RbKTa2O6 (space group Amm2)
functional: PBEsol
formation energy: -2.72 eV/atom

B1 strontium telluride, +2% [111] uniaxial strain
functional: PBE
static dielectric constant: 12.1

diamond cubic Si (space group Fd-3m)
functional: LDA
shear modulus (Hill average): 65.81 GPa
Young's modulus (Hill average): 160.9 GPa
elastic constant C11: 163.9 GPa
elastic constant C12: 63.13 GPa
elastic constant C44: 78.68 GPa
measured: shear modulus = 64.5 GPa, Young's modulus = 162 GPa, C11 = 165.7 GPa (single crystal, 293 K, ultrasonic), C12 = 63.93 GPa (diamond, 293 K), C44 = 79.6 GPa (cubic, single crystal, 298 K)

GaAs (gallium arsenide), lattice fixed to that of GaP
functional: PBE
remark: doubtful
mean electronic relative permittivity: 12.38
long-wavelength refractive index (mean over directions): 3.518
measured: unstrained GaAs (F-43m): refractive index = 3.4 (infrared); unstrained GaAs (zincblende, F-43m): electronic permittivity = 10.86 (300 K)

rock-salt zinc sulfide
functional: SevenNet-0 (machine-learned potential)
volume: 16.7 Å³/atom
measured: ZnS (4-layer polytype, P63mc): volume = 19.81 Å³/atom (diffraction)

MgCdZnO3 (space group Cm)
functional: PBEsol
mean electron effective mass: 0.18 m_e

SrCaS2 (space group R-3m)
functional: LDA
computed band gap: 2.02 eV

BaSrTi2O6 (BST50) (space group P4mm), +2.4% [100] uniaxial strain
functional: r²SCAN+D3(BJ)
remark: without LO-TO splitting
highest zone-center phonon frequency: 776 cm-1

WMo3S6Se2 (space group Pm)
functional: r2SCAN
hole mass (harmonic mean over directions): 0.725 m_e

VCoSi (space group Pnma)
functional: PBE
volume: 12.0 Å³/atom
measured: volume = 12.23 Å³/atom (293 K, diffraction)

Cu3MnO3 (space group P42/mnm)
functional: r2SCAN
net magnetic moment: 0.57 μB/atom

CoNiAl2 (space group P4/mmm), shear strain of +3% between the [100] and [001] directions
functional: PBE
mean distance to the nearest neighbour: 2.460 Å
shortest distance from Al to its first shell of neighbours: 2.454 Å
longest distance from Al to its first shell of neighbours: 2.897 Å

HfZrO4 (HZO) (space group P2_1/m), -1% equibiaxial strain in (001)
functional: PBEsol
longest distance from Hf to its first shell of neighbours: 2.073 Å
strain normal to the (001) plane: 0.800 %

Ru2GeSi (space group P2_1), +0.8% [001] uniaxial strain
functional: PET-OMAD-S (machine-learned potential)
volume: 13.5 Å³/atom

rutile titanium dioxide (space group P4_2/mnm)
functional: PBEsol
computed smallest direct gap: 1.902 eV
measured: smallest direct gap = 3.2 eV (rutile)

Al2PSb (space group R-3m)
functional: PET-OMat-S (machine-learned potential)
remark: without LO-TO splitting
highest zone-center phonon frequency: 321 cm-1